DFT results

Task: estimate the LAK result for SnSi2Ge3 [Cc].
Answer: E_f 0.07 eV atom⁻¹

Q: What does GW (G0W0 from PBE) give for InGaSTe [Pm] (+1.6% biaxial strain in the (001) plane)?
A: The calculated smallest valence-to-conduction band gap at the same k-point is 1.629 eV.

Q: What does DFT-LDA give for BInP2 [P-4m2]?
A: The G_Hill is 58.54 GPa, the E_Hill is 148.2 GPa, the elastic stiffness constant C11 is 184.7 GPa, the elastic stiffness constant C12 is 41.55 GPa, the elastic stiffness constant C13 is 74.46 GPa and the elastic stiffness constant C33 is 208.2 GPa.

Task: estimate the DFT (PBE) result for a sheet of SbI3.
Answer: m_h* (harmonic average over directions) 1.718 m_e

Task: estimate the optB88-vdW result for Mo2Se3Te5W2 [Pm].
Answer: density of electronic states g(E) within roughly 0.4 eV on either side of the Fermi level 0.300 states/eV per atom

Task: estimate the HSE03 result for GaInO3 [Cm] (ε_[010] = -2.4%, uniaxial).
Answer: calculated smallest valence-to-conduction band gap at the same k-point 2.644 eV
In experiments on unstrained GaInO3 (β-Ga2O3 type, C2/m), the band gap is 3.3 eV (approximate).

Q: What does AM05 give for L12 Cu3Au [Pm-3m]?
A: The bulk modulus B is 177 GPa.
When it is measured, the bulk modulus is 152 GPa.

Q: What does DFT (PBEsol) give for In2PbP2 [Cmcm] (+0.8% uniaxial strain along [100])?
A: The strain energy E_s is 0.515 meV/atom and the uniaxial stress (tension positive) is 0.950 GPa.

Task: estimate the RPBE result for AsBInSb [R3m] (external pressure of 1 GPa).
Answer: volume per atom 22.6 Å³/atom

Task: estimate the DFT (PBE) result for CrN2W [P3m1].
Answer: total magnetic moment per atom 0.43 Bohr magnetons per atom

Q: What does DFT (PBE) give for InN4Sc3 [Cmmm] (ε_[001] = -1%, uniaxial)?
A: The volume per atom is 11.8 Å³/atom.

Q: What does r2SCAN meta-GGA give for KLaO6TiZr [P2/m] (external pressure of 6 GPa)?
A: The volume per atom is 12.6 Å³/atom.

Task: estimate the revPBE result for SbAl3P3As [Pmm2].
Answer: density of electronic states g(E) within roughly 0.2 eV on either side of the Fermi level 0.210 states/eV per atom

Task: estimate the DFT (PBEsol) result for TiZn3 [Pm-3m] (lattice fixed to that of VZn3).
Answer: elastic stiffness constant C44 108.6 GPa, isotropic Poisson ratio (VRH) 0.324, v_L (polycrystal) 5.660 km/s, transverse acoustic velocity v_T in polycrystalline form 2.891 km/s and θ_D from the mean sound velocity 406.5 K

Q: What does optB88-vdW give for rock-salt NZr (ε_[110] = -2.4%, uniaxial)?
A: The calculated E_g is 0.00 eV.
In experiments on unstrained NZr (Fm-3m), the band gap is 0 eV (a metal, no gap).

Q: What does r2SCAN meta-GGA give for AgTa [P4/nmm] ([110], [001] shear strain component = +4.5%)?
A: The nearest-neighbor distance averaged over all atoms is 2.748 angstrom, the minimum first-shell distance around Ta is 2.748 angstrom and the longest Ta–X distance (X = first-shell neighbor) is 3.403 angstrom.